{"compound": "MnHgSe2", "space_group": "Cm", "system": "uniaxially strained by +2% along [001]", "method": "DFT (PBE)", "magnetic moment [Bohr magnetons per atom]": 0.0}
{"compound": "SrCaTi2O6", "space_group": "Imm2", "method": "r2SCAN meta-GGA", "formation energy per atom [eV per atom]": -3.5}
{"compound": "perovskite-type rubidium niobate", "space_group": "Amm2", "method": "SevenNet-l3i5 (machine-learned potential)", "mean atomic volume [Å³ per atom]": 14, "measured": "volume 13.63 Å³/atom (300 K, diffraction)"}
{"compound": "HfZr3S8", "space_group": "I-42m", "system": "external pressure of 1.5 GPa", "method": "revPBE", "electron effective mass m* [m_0]": 0.25}
{"compound": "Li2TaNbO6", "space_group": "R-3", "system": "+1.2% equibiaxial strain in (0001)", "method": "DFT (PBEsol)", "cell parameter a [Å]": 5.224, "unit-cell edge length c [Å]": 13.61, "density [g/cm^3]": 5.946, "average nearest-neighbour interatomic distance [Å]": 1.992, "shortest Nb nearest-neighbour distance [Å]": 1.984, "first-shell Nb bond distance (max.) [Å]": 1.984}
{"compound": "ZnSiS3", "space_group": "Cc", "system": "uniaxial ε_[001] = +3%, ε⊥ = 0", "method": "PBE0@PBE", "calculated minimum direct energy gap [eV]": 4.594}
{"compound": "Tl2Ga2SeTe3", "space_group": "Fmm2", "method": "PET-OMAD-S (machine-learned potential)", "mean atomic volume [Å³ per atom]": 29}
{"compound": "Sn3GeSe8", "space_group": "P2/m", "system": "uniaxially strained by +2% along [100]", "method": "PBE+D3(BJ)", "total energy per atom referenced to zero strain [meV atom⁻¹]": 2.706, "uniaxial stress (+ tensile, − compressive) [GPa]": 1.742}
{"compound": "InB3As4", "space_group": "P-43m", "method": "PET-MAD-S 1.6 (machine-learned potential)", "mean atomic volume [Å³ per atom]": 17}
{"compound": "sphalerite (zinc sulfide)", "system": "+2.4% biaxial strain parallel to (001), zero out-of-plane strain", "method": "DFT-LDA", "electron effective mass m* [m_0]": 0.16, "measured": "unstrained ZnS (zincblende, F-43m): electron mass 0.34 m_e (average mass at zone centre)"}
{"compound": "Pb3HfTi2O9", "space_group": "Cmmm", "method": "DFT (PBE)", "remark": "doubtful", "direction-averaged hole mass mh (harmonic mean) [m_0]": 0.450}
{"compound": "Pb5S2Se3", "space_group": "C2/m", "method": "DFT (PBEsol)", "mean atomic volume [Å³ per atom]": 27}
{"compound": "Ti2SiN4", "space_group": "I-42d", "method": "DFT (PBE)", "electron effective mass m* [m_0]": 0.95}
{"compound": "Ni (nickel)", "method": "DFT (PBEsol)", "stiffness matrix element C12 [GPa]": 183.2, "stiffness matrix element C44 [GPa]": 148.9, "maximum local spin moment [μB]": 0.653, "Poisson's ratio (Voigt–Reuss–Hill average)": 0.296, "polycrystalline longitudinal elastic wave velocity vl [km/s]": 6.283, "transverse sound velocity vt of the polycrystalline aggregate [km/s]": 3.384, "measured": "C12 150 GPa (rounded values), C44 124.7 GPa (fcc), ordered moment 0.6 μB (for Ni, reduced to saturation at 0 K), Poisson's ratio 0.32 (fcc, polycrystal, derived from measured elastic moduli), longitudinal speed of sound 5.63 km/s (293 K, isotropic solid), transverse speed of sound 2.96 km/s (polycrystal, 293 K)"}
{"compound": "MgZn3Se4", "space_group": "Cm", "method": "PBE+D3(BJ)", "calculated E_gap [eV]": 1.4}
{"compound": "HfSSe", "space_group": "P2/m", "method": "PBE+D3(BJ)", "shear modulus (VRH average) [GPa]": 27.51, "VRH Young's modulus [GPa]": 66.53}
{"compound": "TaNbSe5", "space_group": "Cm", "system": "uniaxial ε_[001] = +3%, ε⊥ = 0", "method": "HSE06@PBE", "calculated minimum direct energy gap [eV]": 1.344}
{"compound": "SnTe (tin telluride)", "system": "isolated sheet", "method": "optB86b-vdW", "remark": "doubtful", "direction-averaged hole mass mh (harmonic mean) [m_0]": 0.057}
{"compound": "SrHfRu2Si2", "space_group": "P4mm", "method": "MACE-MPA-0 (machine-learned potential)", "mean atomic volume [Å³ per atom]": 20}
{"compound": "Co3PdNi2", "space_group": "P3m1", "method": "r2SCAN meta-GGA", "remark": "doubtful: it includes the strain energy of another functional's geometry", "formation energy per atom [eV per atom]": 0.1}
{"compound": "alpha-cristobalite silica", "system": "under +2.25% shear between [110] and [001]", "method": "MACE-MPA-0+D3(BJ) (machine-learned potential)", "total energy per atom referenced to zero strain [meV atom⁻¹]": 1.525, "shear stress component [GPa]": 1.551}
{"compound": "FeSb", "space_group": "P63/mmc", "method": "DFT (PBEsol)", "magnetic moment [Bohr magnetons per atom]": 0.6}
{"compound": "wurtzite InSb", "space_group": "P63mc", "system": "+1.6% uniaxial strain along [1-100], other dimensions held", "method": "SevenNet-0 (machine-learned potential)", "total energy per atom referenced to zero strain [meV atom⁻¹]": 1.578, "uniaxial stress (+ tensile, − compressive) [GPa]": 0.851}
{"compound": "K2Ti4Cr2O13", "space_group": "C2/m", "method": "r2SCAN meta-GGA", "calculated gap between occupied and unoccupied bands at the sampled k-points (may overestimate the band gap, reported as 0 below 0.1 eV) [eV]": 0.00}
{"compound": "Nb2S3Se", "space_group": "P-6m2", "system": "P-6m2 ordering, 20% unlike pairs", "method": "GFN1-xTB (tight binding)", "mean atomic volume [Å³ per atom]": 17}
{"compound": "SiGe", "space_group": "I-4m2", "method": "DFT (PBEsol)", "formation energy per atom [eV per atom]": 0.2}
{"compound": "tetragonal rutile tin dioxide", "system": "under +1.2% shear between [100] and [001]", "method": "DFT (PBEsol)", "remark": "without LO-TO splitting", "ω_max(Γ) [cm⁻¹]": 733, "measured": "unstrained SnO2 (rutile, P42/mnm): highest zone-centre phonon 776 cm⁻¹ (B2g Raman)"}
{"compound": "GaAlSbBi", "space_group": "P3m1", "method": "PET-OMat-S (machine-learned potential)", "remark": "without LO-TO splitting", "ω_max(Γ) [cm⁻¹]": 293}
{"compound": "HfZrTi2O8", "space_group": "C222", "system": "uniaxial ε_[010] = +2%, ε⊥ = 0", "method": "DFT (PBEsol)", "calculated minimum direct energy gap [eV]": 2.278}
{"compound": "Li2TaSbO6", "space_group": "R-3", "method": "MACE-MPA-0 (machine-learned potential)", "remark": "without LO-TO splitting", "ω_max(Γ) [cm⁻¹]": 813}
{"compound": "Cs2LiInCl6", "space_group": "R-3m", "system": "-1.6% equibiaxial strain in (0001)", "method": "r2SCAN meta-GGA", "calculated minimum direct energy gap [eV]": 4.001}
{"compound": "Ga2TeSe", "space_group": "P-3m1", "system": "-2.4% uniaxial strain along [0001]", "method": "PBE+D3(BJ)", "mean atomic volume [Å³ per atom]": 27}